First-principles data

Q: What does r2SCAN give for a chemically disordered alloy of Cu3As0.125Sb0.875Se4 (space group I-42m, #121)?
A: The heat of formation is -0.23 eV per atom.

Task: estimate the r²SCAN+rVV10 result for ReSeS (rhenium sulfide selenide) (space group P-1, #2).
Answer: heat of formation -0.57 eV per atom

Q: What does r2SCAN give for a chemically disordered alloy of AgIn0.233Rh0.767O2 (space group R-3m, #166)?
A: The heat of formation is -0.84 eV per atom.

Task: estimate the r2SCAN result for Ca2NiRuO6 (space group C2/m, #12).
Answer: heat of formation -2.01 eV per atom

Q: What does r2SCAN give for CaPdBN (space group P4/nmm, #129)?
A: The heat of formation is -1.04 eV per atom.

Task: estimate the r²SCAN+U result for BaYMn2O5 (space group P4/mmm).
Answer: heat of formation -2.84 eV per atom

Task: estimate the r²SCAN+rVV10 result for C4H10N4Na2O7 (space group P-1, #2).
Answer: heat of formation -0.56 eV per atom

Task: estimate the r²SCAN+U result for calcite-type FeBO3 (space group R-3c).
Answer: heat of formation -2.19 eV per atom

Task: estimate the r2SCAN result for a chemically disordered alloy of InGaN (In content 25%) (space group P6_3mc, #186).
Answer: heat of formation -0.48 eV per atom

Task: estimate the r²SCAN+rVV10 result for CuHg2GaTe4 (space group I-4, #82).
Answer: heat of formation -0.24 eV per atom

Q: What does r²SCAN+rVV10 give for Bi4As2Se3 (space group P-3m1)?
A: The heat of formation is -0.23 eV per atom.

Q: What does r²SCAN+rVV10 give for a random alloy of Ca1.5Sr0.5N (space group R-3m)?
A: The heat of formation is -0.87 eV per atom.

Task: estimate the r2SCAN result for a random alloy of In1.792Lu0.208O3 (space group Ia-3).
Answer: heat of formation -2.05 eV per atom

Q: What does r2SCAN give for a chemically disordered alloy of Nb0.25Ta0.75B2 (space group P6/mmm, #191)?
A: The heat of formation is -0.70 eV per atom.

Q: What does r2SCAN give for a chemically disordered alloy of Al0.867Ru0.133As (space group F-43m, #216)?
A: The heat of formation is -0.45 eV per atom.

Q: What does r2SCAN give for a chemically disordered alloy of (Lu0.75In0.25)2Si2O7 (space group C2/m, #12)?
A: The heat of formation is -3.24 eV per atom.

Task: estimate the r²SCAN+rVV10 result for a chemically disordered alloy of Sn(S0.872O0.128)2 (space group P-3m1, #164).
Answer: heat of formation -0.65 eV per atom

Q: What does r2SCAN give for Fe3Se4 (triiron tetraselenide) (space group C2/m, #12)?
A: The heat of formation is -0.33 eV per atom.
When it is measured, the formation enthalpy is -235 kJ/mol (powder, 298.15 K, assessed thermochemical data).

Task: estimate the r2SCAN result for ZnInGaO4 (indium gallium zinc oxide) (space group Cmcm, #63).
Answer: heat of formation -1.84 eV per atom

Task: estimate the r2SCAN result for a chemically disordered alloy of Ba3NbAsO8 (space group R-3m, #166).
Answer: heat of formation -2.84 eV per atom

Task: estimate the r2SCAN result for EuSn (space group Cmcm).
Answer: heat of formation -0.81 eV per atom

Q: What does r²SCAN+rVV10 give for EuSb2F12 (space group C2, #5)?
A: The heat of formation is -2.85 eV per atom.

Q: What does r²SCAN+rVV10 give for a random alloy of AgAlTe0.5S1.5 (space group I-42d)?
A: The heat of formation is -0.74 eV per atom.

Q: What does r2SCAN give for a chemically disordered alloy of ScSi0.733Ga0.267 (space group Cmcm, #63)?
A: The heat of formation is -0.83 eV per atom.

Q: What does r2SCAN give for a chemically disordered alloy of W1.25V3.75Si3 (space group I4/mcm, #140)?
A: The heat of formation is -0.54 eV per atom.

Task: estimate the r²SCAN+rVV10 result for a chemically disordered alloy of ScSbAs (As content 26.7%) (space group Fm-3m, #225).
Answer: heat of formation -1.23 eV per atom

Task: estimate the r²SCAN+rVV10 result for a chemically disordered alloy of (Sb0.625Cr0.375)2S3 (space group P1, #1) (remark: The cell didn't keep the structure that is given, since its atoms moved up to 1.1 Å from their sites, so its values are those of a distorted form).
Answer: heat of formation -0.50 eV per atom

Q: What does r²SCAN+rVV10 give for HgAu2S2 (space group C2/m, #12)?
A: The heat of formation is -0.14 eV per atom.

Task: estimate the r²SCAN+rVV10 result for C7H7CeN2O8 (space group P-1, #2).
Answer: heat of formation -1.01 eV per atom

Q: What does r²SCAN+rVV10 give for Mg2HgZnSe4 (space group I-42m, #121)?
A: The heat of formation is -0.98 eV per atom.

Q: What does r²SCAN+rVV10 give for Ge2Sb2Se5 (space group P-3m1, #164)?
A: The heat of formation is -0.23 eV per atom.

Q: What does r2SCAN give for a chemically disordered alloy of (Ti0.75Cr0.25)2AlC (space group P6_3/mmc, #194)?
A: The heat of formation is -0.61 eV per atom.